NpOSe (P4/nmm): theory against experiment

Lattice constant c
- expt.: 6.924 Å (100 K, diffraction)
- calculated, GGA-PBEsol: 6.876 Å

Volume
- expt.: 17.31 Å³/atom (100 K, diffraction)
- calculated, SevenNet-0 (machine-learned potential): 17.72 Å³/atom
- calculated, GGA-PBEsol: 16.65 Å³/atom
- calculated, r²SCAN: 17.71 Å³/atom
- calculated, MACE-MPA-0 (machine-learned potential): 17.44 Å³/atom

Lattice constant a
- expt.: 3.873 Å (100 K, diffraction)
- calculated, GGA-PBEsol: 3.812 Å